[PBE+D3(BJ)] Bi3TeSe2 [P-3m1], -3% biaxial strain in the (0001) plane: volume = 30 Å³ per atom
[PET-MAD-S 1.6+D3(BJ) (machine-learned potential)] ordered ZnS0.5Se0.25Te0.25 [P3m1, #156], P3m1 order with 40% unlike pairs: volume = 22 Å³ per atom
[PBE] SnO2 [P4_2/nmc, #137]: volume = 12 Å³ per atom; vs lab value: SnO2 (P42/mnm): volume = 11.92 Å³/atom (diffraction)
[PBEsol] HfSiO4 [F-43m, #216], -1.2% uniaxial strain along [111]: volume = 23 Å³ per atom; vs lab value: unstrained HfSiO4 (I41/amd): volume = 10.73 Å³/atom (diffraction)
[MACE-MPA-0+D3(BJ) (machine-learned potential)] GaAl2BN4 [P-6m2, #187], at 1 GPa (remark: doubtful: it relaxed to a cell whose proportions differ from the given one's by over 8%): volume = 11 Å³ per atom
[PET-OMAD-S (machine-learned potential)] VTa2NbC4 [Pmm2, #25]: volume = 10 Å³ per atom
[PBE] ordered Mo0.5W0.5S3 [P4mm, #99]: volume = 33 Å³ per atom
[PET-OMat-S (machine-learned potential)] ordered Ta0.5Nb0.5P [Pc, #7], Pc order with 38% unlike pairs: volume = 16 Å³ per atom
[PBEsol] DyCeFe2Si2 [P4mm, #99], -0.5% biaxial strain in the (001) plane: volume = 17 Å³ per atom
[r2SCAN] ordered Ga0.5Al0.5As0.5Sb0.5 [P3m1, #156], +1.6% biaxial strain in the (0001) plane: volume = 26 Å³ per atom
[MACE-MPA-0 (machine-learned potential)] AuMnC2O6 [R-3]: volume = 12 Å³ per atom
[PBEsol] ordered Ge0.5Si0.5O2 [Cmmm, #65], +3% biaxial strain in the (001) plane: volume = 9 Å³ per atom
[r2SCAN] L12 Ag3In, +3% uniaxial strain along [001] (remark: doubtful: the k-mesh, or the interpolation on it, may be too coarse): volume = 18 Å³ per atom; vs lab value: unstrained Ag3In (Pm-3m): volume = 17.79 Å³/atom (diffraction)
[PBE] LaNbSi2 [Pmn2_1, #31]: volume = 20 Å³ per atom
[PET-OMat-S (machine-learned potential)] CoPt2NiAl4 [I4mm]: volume = 13 Å³ per atom
[PBE] NdPdCoGe2 [P4/nmm]: volume = 18 Å³ per atom
[PBEsol] ordered Al0.25Ga0.75P [R3m, #160]: volume = 20 Å³ per atom
[SCAN] CuAu-ordered GaSb0.5As0.5 [P-4m2, #115], -0.8% biaxial strain in the (110) plane: volume = 25 Å³ per atom
[SevenNet-0 (machine-learned potential)] LaZnSn [Ima2, #46] (remark: doubtful: it relaxed to a cell whose proportions differ from the given one's by over 8%): volume = 27 Å³ per atom
[MACE-MPA-0 (machine-learned potential)] Mg3GaAlO6 [R3m, #160], +0.5% uniaxial strain along [0001]: volume = 11 Å³ per atom
[MACE-MPA-0+D3(BJ) (machine-learned potential)] Na3VO4 [I-42m, #121]: volume = 15 Å³ per atom
[PBE+U] Mn2Fe2V2O9 [P-3c1]: volume = 11 Å³ per atom
[PBEsol] ordered SnPbSe1.5Te0.5 [P4/mmm, #123]: volume = 29 Å³ per atom
[PBE+D3(BJ)] BeBr2 [Ibam]: volume = 26 Å³ per atom; vs lab value: volume = 26.77 Å³/atom (diffraction)